First-principles data

Ga4Te3Se [P-3m1] (P-3m1 order with 0% unlike pairs) was studied in r2SCAN+rVV10 (remark: doubtful: it includes the strain energy of another functional's geometry), where its total energy with respect to the P3m1-ordered phase equals -0.075 meV per atom.
Within GGA-PBEsol, La2CuTiS6 [Fm-3m] is found to have a crystallographic density Dx of 4.901 g cm⁻³, an average nearest-neighbour interatomic distance of 2.487 Å, a cell length a of 9.237 Å and a mean bond length between the Cu site and its 6 nearest neighbours of 2.287 Å.
Within SevenNet-l3i5 (machine-learned potential), NaLiTa2O6 [R32] is found to have a frequency of the lowest Γ-point optical mode (negative values denote imaginary frequencies) of -121.4 1/cm.
wurtzite GaP (+1.5% biaxial strain in the (0001) plane) was studied in GW (G0W0 from PBEsol), where its calculated band gap equals 1.71 eV. As measured, GaP (P63mc) has a band gap of 2.19 eV (nanostructure, film, 10 K, photoluminescence excitation).
Within GGA-PBE, Li1 O8 Ti4 Tl1 [F-43m, no. 216] is found to have a ΔEf of -2.52 eV/atom.
Within GW (G0W0 from LDA), cubic GaN (+3% biaxial strain in the (001) plane) is found to have a calculated minimum direct band gap of 2.630 eV. Measurements on unstrained GaN (zincblende, F-43m) find a band gap of 3.3 eV (0 K, direct).
Within r²SCAN, Ge2HfSiO6 [I4mm] (at 6 GPa) is found to have an orientationally averaged effective hole mass (harmonic average) of 0.622 mₑ.
ordered Cd0.5Zn0.5F2 [Cmmm, no. 65] was studied in GGA-PBEsol, where its longest F–neighbour distance in the first coordination sphere equals 2.228 Å.